Crystal & Symmetry & Case & Theory & Remark & Result & expt. \\
\hline
InGa3Al2As6 & P3m1 & - & PET-OMAD-S (machine-learned potential) & - & volume 23.7 Å^3/atom & - \\
tetragonal strontium hafnium oxide & I4/mcm, no. 140 & -2.4% biaxial strain in the (001) plane & HSE06@PBE & - & computed band gap 5.93 eV & unstrained SrHfO3 (cubic perovskite, Pm-3m): band gap 6.1 eV \\
3C-SiC & F-43m & - & DFT (PBE) & doubtful: the result may have an error that comes from the set-up or the analysis & electron effective mass m* 0.30 m_0 & electron mass 0.32 m_e (3C, conductivity) \\
AlGaAs$_2$ & R3m, no. 160 & -0.8% biaxial strain in the (0001) plane & GFN1-xTB (tight binding) & - & volume 22.6 Å^3/atom & - \\
ZrTaCN & P3m1 & -1.5% biaxial strain in the (0001) plane, other dimensions held & DFT (PBEsol) & - & average DOS within approximately ±0.2 eV of the Fermi level 0.226 states/eV per atom; average v$_F$ 5.473 10⁵ m/s & - \\
GaInO$_3$ & I4/mcm, no. 140 & - & r2SCAN meta-GGA & - & electron effective mass m* 0.18 m_0 & - \\
BiSbSeTe$_2$ & Cm, no. 8 & - & rev-vdW-DF2 & - & computed band gap 0.00 eV & - \\
MgCuO2 & P-6m2 & - & vdW-DF-cx & - & volume 11.1 Å^3/atom & - \\
WSSe & Cm & -1.6% biaxial strain in the (100) plane & GFN1-xTB (tight binding) & - & volume 17.4 Å^3/atom & - \\
B$_3$N$_2$As & Imm2, no. 44 & - & r2SCAN meta-GGA & - & ΔH$_f$ -0.31 eV atom⁻¹ & - \\
MoW$_2$Si$_6$ & Fmmm, no. 69 & +1.5% uniaxial strain along [001] & DFT (PBEsol) & - & volume 13.5 Å^3/atom & - \\
Ni$_2$MnMo & P4/mmm, no. 123 & - & DFT (PBE) & not the ground state & computed band gap 0.00 eV & - \\
tungsten triselenide (WSe$_3$) & P4/nmm, no. 129 & - & PET-MAD-S 1.6 (machine-learned potential) & - & modulus of rigidity (Hill average) 14.02 GPa; Young's modulus E in the Hill approximation 36.32 GPa; C$_{11}$ 95.38 GPa; C$_{12}$ 71.34 GPa; C$_{13}$ 19.01 GPa; C$_{33}$ 12.78 GPa & - \\
In$_3$AlO$_6$ & Cm, no. 8 & - & DFT (PBEsol) & - & ΔH$_f$ -1.90 eV atom⁻¹ & - \\
Pb$_2$MnSr & I4/mmm, no. 139 & - & PW91 & not the ground state & average DOS within approximately ±0.2 eV of the Fermi level 0.794 states/eV per atom; spin polarization near the Fermi level -15.29 %; maximum spin magnetic moment on a single atom 3.835 μ_B & - \\
YAl4BN6 & P3m1 & under 3 GPa & DFT (PBE) & doubtful & electron effective mass m* 1.81 m_0 & - \\
Al2AsSb & R3m & +4.5% shear strain between [1-100] and [0001] & DFT-LDA & without LO-TO splitting & top zone-centre optical mode 360 cm⁻¹ & - \\
TaZr & Cmmm, no. 65 & - & DFT (PBEsol) & - & speed of sound (shear waves, polycrystal) 1.697 km/s; θ$_D$ from elastic constants 212.4 K & - \\
w-boron nitride & P6$_3$mc, no. 186 & -2% biaxial strain in the (11-20) plane & non-SCC DFTB (tight binding) & - & computed smallest valence-to-conduction band gap at the same k-point 8.728 eV & BN (hexagonal (layered), P63/mmc): smallest direct gap 6.42 eV (film, 300 K, photocurrent excitation spectroscopy) \\
half-Heusler BiNiMg & - & at 2 GPa & DFT (PBE) & - & average DOS within approximately ±0.2 eV of the Fermi level 0.486 states/eV per atom; average v$_F$ 6.667 10⁵ m/s & - \\
zinc-blende GaN & F-43m & +1.2% biaxial strain in the (001) plane & PBE+D3(BJ)-ATM & - & ε(0) 10.9 & unstrained GaN (zincblende, F-43m): static permittivity 9.4 (300 K) \\
WMoTe$_4$ & - & sheet, +1.5% biaxial strain in its plane & optB88-vdW & without LO-TO splitting & top zone-centre optical mode 267 cm⁻¹ & - \\
alpha-lithium aluminium oxide & - & -1% uniaxial strain along [0001] & RPBE & - & ε(0) 13.0 & - \\
GaIn$_3$Se$_3$S & P3m1, no. 156 & +3% biaxial strain in the (0001) plane & PBE+D3(BJ) & - & softest optical mode frequency at q = 0 (negative if unstable) 21.72 cm⁻¹ & - \\